Computed values

Q: What does GFN1-xTB (tight binding) give for InN?
A: The elastic stiffness constant C44 is 22.86 GPa, the Poisson's ratio (Hill) is 0.335, the empirical-model Hv is 4.312 GPa, the polycrystalline longitudinal sound velocity is 4.325 km/s, the S-wave velocity of the polycrystalline material is 2.156 km/s and the elastic-constant Debye temperature TD is 277.9 K.
In experiments on InN (P63mc), the nanoindentation hardness is 8.8 GPa (295 K, nanoindentation on the basal faces) and the Debye temperature is 660 K (298 K). In experiments on InN (P63mc), the C44 is 55 GPa (film, grazing-incidence inelastic x-ray scattering).

Task: estimate the PBE result for orthorhombic Zn5SSe3Te in Imm2.
Answer: d_max from Se to its first coordination shell 2.491 angstrom

Q: What does LDA give for SnZn3O4 in Cm?
A: The average electron effective mass is 0.61 m_0.

Q: What does PBEsol give for ilmenite-type SnZnO3 in R-3?
A: The V/N is 11.5 A^3/atom.

Task: estimate the PBE result for tetragonal SnTiBa2O6 in P4/mmm (biaxially strained by +0.5% in the (001) plane).
Answer: energy relative to the unstrained structure 0.514 meV/atom and average in-plane normal stress (+ tensile, − compressive) 1.395 GPa

Q: What does r2SCAN give for monoclinic NbTaO5 in P21/m?
A: The relative energy E_rel (reference: P2/m ordering) is 0.447 meV/atom.

Task: estimate the rev-vdW-DF2 result for monoclinic AlIn2Sb3 in Cm.
Answer: V/N 34.3 A^3/atom

Q: What does PBE give for monoclinic PtZrS4 in P2/m?
A: The directionally averaged hole effective mass (harmonic mean) is 0.531 m_0.

Task: estimate the HSE06@PBE result for rhombohedral Bi2STe2 in R3m (under an applied pressure of 4.5 GPa).
Answer: calculated bandgap 0.79 eV
Experiment gives Bi2STe2 (R-3m) at ambient pressure a band gap of 0.22 eV (polycrystal, from the Seebeck coefficient against temperature).

Q: What does PBEsol give for a sheet of Bi2S3 (-2% biaxial strain in its plane) (remark: without LO-TO splitting)?
A: The ω_max(Γ) is 292 1/cm.

Task: estimate the B3LYP result for trigonal CeSrO3 in P3m1 (biaxially strained by +2.4% in the (0001) plane).
Answer: calculated minimum direct energy gap 3.597 eV

Task: estimate the PBEsol result for orthorhombic AlLaO3 in Imma (biaxially strained by -1% in the (001) plane).
Answer: average electron effective mass 0.62 m_0

Task: estimate the SevenNet-0 (machine-learned potential) result for monoclinic YLa3O6 in Pm (biaxially strained by -1% in the (001) plane).
Answer: energy relative to the unstrained structure 0.715 meV/atom and average in-plane normal stress (+ tensile, − compressive) -0.724 GPa

Q: What does r2SCAN give for IrCoNiAl3 in P3m1 (remark: doubtful: it includes the strain energy of another functional's geometry)?
A: The formation energy is -0.77 eV/atom.

Task: estimate the PBE result for Er2Co3CrGe4 in P-4m2.
Answer: V/N 16.1 A^3/atom

Task: estimate the PBEsol result for orthorhombic NiPtFe2 in Pmmm (biaxially strained by +3% in the (010) plane).
Answer: lattice parameter along the a axis 2.688 angstrom, b lattice parameter 3.496 angstrom, c lattice constant 5.303 angstrom, mass density 12.18 g/cm3, average distance from each atom to its closest neighbor 2.507 angstrom and shortest Pt–X distance (X in the first shell) 2.629 angstrom

Task: estimate the PBE result for hexagonal TiSrO3 in P63/mmc (+3.6% (0001) biaxial strain, out-of-plane dimension fixed).
Answer: directionally averaged hole effective mass (harmonic mean) 1.623 m_0, energy relative to the unstrained structure 31.27 meV/atom and average in-plane normal stress (+ tensile, − compressive) 10.51 GPa

Q: What does HSE06@PBE give for tetragonal GeO2 in I-4m2?
A: The calculated bandgap is 5.40 eV.
In the lab, GeO2 (amorphous) shows an optical gap of 5.6 eV (absorption edge, fused glass).

Q: What does PBEsol give for an atomically thin sheet of PtSnS4 (under an in-plane biaxial strain of +0.5%)?
A: The calculated minimum direct energy gap is 1.689 eV.

Q: What does r2SCAN give for ZrWN2 in P-3m1 (remark: doubtful)?
A: The average band velocity magnitude at EF is 3.655 10⁵ m/s.

Task: estimate the PET-OMAD-S (machine-learned potential) result for ilmenite NaSbO3 in R-3.
Answer: Hill shear modulus 35.23 GPa, polycrystalline Young's modulus (Hill) 91.37 GPa, elastic stiffness constant C11 196.8 GPa, elastic stiffness constant C12 89.73 GPa, elastic stiffness constant C13 25.51 GPa and elastic stiffness constant C33 85.40 GPa

Q: What does PBE give for orthorhombic TaNb2TiSi4 in Pmm2 (under uniaxial strain of +2% in the [100] direction)?
A: The mean density of states in a window of roughly ±0.2 eV centred on EF is 0.473 states/eV per atom.

Q: What does r2SCAN give for monoclinic Al2In4As3Sb3 in Cm?
A: The average nearest-neighbor distance at the 4-coordinate As site is 2.606 angstrom.

Task: estimate the PBE result for rutile MgF2 in P42/mnm.
Answer: mass density 3.058 g/cm3, average distance from each atom to its closest neighbor 2.010 angstrom, lattice parameter along the a axis 4.684 angstrom, c lattice constant 3.084 angstrom and minimum pair distance r_min around Mg sites 2.010 angstrom
As measured, it has a density of 3.13 g/cm³ (given as specific gravity) and a = 4.623, c = 3.052 Å (tetragonal, 298 K).